We ran HSE06 hybrid DFT on N7 Ti4 Zr3 in R-3m, No. 166 and found that its density of states within about 0.4 eV of the Fermi energy is 0.308 states/eV per atom.
We ran DFT-LDA on In substituting for Pd in PdNiGe in P4/nmm (25% In) and found that its density of states within about 0.4 eV of the Fermi energy is 0.488 states/eV per atom.
When Cu2 Ge1 Mn1 S4 in Fmm2, No. 42 is calculated with DFT (PBEsol), the density of states within about 0.4 eV of the Fermi energy is 0.148 states/eV per atom, the spin polarization around the Fermi energy is 24.19 % and the maximum atom-resolved spin moment is 4.051 μB. Experiment gives Cu2 Ge1 Mn1 S4 (Pmn21) an ordered moment of 4.3 μB (for Mn, neutron diffraction).
When Al1 Au4 Sn3 Sr2 in P-4m2, No. 115 is calculated with DFT (PBEsol), the density of states within about 0.4 eV of the Fermi energy is 0.390 states/eV per atom.
We ran r2SCAN+rVV10+SOC on C2 Ga1 Nb4 P1 in P-6m2, No. 187 and found that its density of states within about 0.4 eV of the Fermi energy is 0.365 states/eV per atom.
When substitutional gold on the tin site in L12 Pt3Sn in Pm-3m, No. 221 (site fraction 1/8) is calculated with DFT (PBEsol), the density of states within about 0.4 eV of the Fermi energy is 0.503 states/eV per atom.
When substitutional tin on the selenium site (site 1 of 4) in 4Hc-tantalum diselenide in P63mc, No. 186 (site fraction 1/24) is calculated with BEEF-vdW, the density of states within about 0.4 eV of the Fermi energy is 0.610 states/eV per atom.
We ran HSE12 on W substituting for Ti in TiAg4 in C2/m (1 in 6) and found that its density of states within about 0.4 eV of the Fermi energy is 0.460 states/eV per atom.
We ran vdW-DF-C09 on Ba substituting for Sr in Sr2Pt3Sn in R-3m (1 in 8) and found that its density of states within about 0.4 eV of the Fermi energy is 0.453 states/eV per atom.
We ran r2SCAN+D3(BJ)-ATM+SOC on a neutral Y vacancy (site 2 of 2) in Y3Cu4Si2 in C2/m (27-atom cell) and found that its density of states within about 0.4 eV of the Fermi energy is 0.464 states/eV per atom.
We ran DFT-LDA on substitutional gallium on the tin site (next to 6 S) in S3 Se1 Sn1 W1 in Pmm2, No. 25 (doped with 12.5% gallium) and found that its density of states within about 0.4 eV of the Fermi energy is 0.379 states/eV per atom.
When Pt6AgIn in P4/mmm is calculated with TM, the density of states within about 0.4 eV of the Fermi energy is 0.816 states/eV per atom.